Simulation summary

rev-vdW-DF2 gives V2SeS3H2 [Pm] an energy of formation of -0.7 eV per atom.
DFT-HSE06 predicts that RuRh3 [P63/mmc] (remark: doubtful: it includes the strain energy of another functional's geometry) has an energy of formation of 0.1 eV per atom.
r²SCAN+D3(BJ)-ATM predicts that ZnMgSr2 [Fm-3m] has an energy of formation of -0.1 eV per atom.
DFT-r2SCAN predicts that HgCd2MgTe4 [P3m1] has an energy of formation of -0.6 eV per atom.
r²SCAN+rVV10 predicts that MnFrBr3 [P63/mmc] (remark: not the ground state; doubtful: it includes the strain energy of another functional's geometry) has an energy of formation of -1.8 eV per atom.
DFT-PBEsol predicts that Sn4WMoNb10 [I-42m] has an energy of formation of -0.2 eV per atom.
MS2 predicts that ZnCd4Mg3O8 [Pmm2] (remark: doubtful: it includes the strain energy of another functional's geometry) has an energy of formation of -1.7 eV per atom.
optB88-vdW predicts that Y5LaAs6 [C2/m] (remark: doubtful: it includes the strain energy of another functional's geometry) has an energy of formation of -1.7 eV per atom.
DFT-PBEsol predicts that SrCaAuAl [Amm2] has an energy of formation of -0.5 eV per atom.
DFT-PBEsol predicts that MoNb4Ta3 [Im-3m] has an energy of formation of 0.0 eV per atom.
AM05 gives ZrHf5S3 [R3] (remark: doubtful: it includes the strain energy of another functional's geometry) an energy of formation of -1.0 eV per atom.
PET-OMAD-S+D3(BJ) (machine-learned potential) gives GaAl3As2SbP [Pm] an energy of formation of -0.3 eV per atom.
DFT (LDA) gives K2PtI2Br2 [Cmmm] (remark: doubtful: it includes the strain energy of another functional's geometry) an energy of formation of -1.3 eV per atom.
PET-OMat-S (machine-learned potential) predicts that Al3ZnAu4Sr2 [P-4m2] has an energy of formation of -0.6 eV per atom.
DFT-PBEsol gives GaCdZnNO2 [P21] an energy of formation of -1.0 eV per atom.
DFT-HSE06 predicts that Cu2MgBa [R-3m] (remark: doubtful: it includes the strain energy of another functional's geometry) has an energy of formation of -0.1 eV per atom.
DFT-PBEsol gives InTi2S [R-3m] an energy of formation of -0.9 eV per atom.
SCAN predicts that Zn3Pt5 [Cmmm] (remark: doubtful: it includes the strain energy of another functional's geometry) has an energy of formation of -0.5 eV per atom.
r²SCAN+D3(BJ) predicts that an atomically thin sheet of GaInSe3 [C2/m] (1-layer) has an energy of formation of -0.6 eV per atom.
PET-MAD-S 1.6 (machine-learned potential) gives Nb2Ta2CN [P3m1] an energy of formation of -0.8 eV per atom.
MS-PBEl gives Cs2K4IBr5 [Cmmm] (remark: doubtful: it includes the strain energy of another functional's geometry) an energy of formation of -1.8 eV per atom.
Experiment gives TiPbO3 (P4mm) a formation enthalpy of -1191 kJ/mol (single crystal, 298 K, Knudsen effusion mass spectrometry with DSC heat capacities). DFT-PBEsol predicts that TiPbO3 [C2/m] has an energy of formation of -2.3 eV per atom.
OFR2 predicts that VTi3O6 [R3] (remark: doubtful: it includes the strain energy of another functional's geometry) has an energy of formation of -2.9 eV per atom.
OFR2 predicts that Sn2NbTe4Se2 [C2/m] (remark: doubtful: it includes the strain energy of another functional's geometry) has an energy of formation of -0.3 eV per atom.